DFT results

rVV10 run on galena (PbS) (space group Fm-3m), -1.5% uniaxial strain along [110] finished: volume per atom = 27.2 A^3/atom; vs measured: unstrained PbS (Fm-3m): volume 26.15 Å³/atom (diffraction)
r²SCAN+SOC run on WRuRhPt (space group Pmmm) finished: volume per atom = 14.4 A^3/atom
EAM (force field) run on AlPtCu4 (space group F-43m) finished: volume per atom = 12.9 A^3/atom
DFT-LDA run on In2BP3 (space group I-4m2) finished: volume per atom = 19.6 A^3/atom
HSEsol run on Ti4WCo3 (space group P4/mmm) finished: volume per atom = 13.2 A^3/atom
TM run on cubic Laves phase LaNi2 finished: volume per atom = 15.9 A^3/atom; vs measured: volume 16.29 Å³/atom (diffraction)
rSCAN run on ScCuRhSi2 (space group I-4m2) finished: volume per atom = 15.0 A^3/atom
DFT (PBEsol) run on Na2Li2BaP2 (space group R-3m) finished: volume per atom = 21.9 A^3/atom
LAK run on KLiBeTe2 (space group P3m1) finished: volume per atom = 27.9 A^3/atom
r2SCAN meta-GGA run on BaPb3S4 (space group Cmmm) finished: volume per atom = 28.2 A^3/atom
r2SCAN meta-GGA run on Cd3BAsO3 (space group P63/mmc) finished: volume per atom = 15.1 A^3/atom
r2SCAN meta-GGA run on Zr2Mo3Ir (space group R-3m) finished: volume per atom = 17.8 A^3/atom
PET-MAD-S 1.6 (machine-learned potential) run on LaInGa (space group P3m1) finished: volume per atom = 26.1 A^3/atom
HSE06 hybrid DFT run on InAl3P2SbAs (space group Amm2) finished: volume per atom = 24.4 A^3/atom
DFT-LDA run on LaYO2 (space group R-3m) finished: volume per atom = 20.0 A^3/atom
PBEsol+D3(BJ)-ATM run on CsAgMgTe2 (space group I-4m2), +1.5% uniaxial strain along [100] finished: volume per atom = 30.3 A^3/atom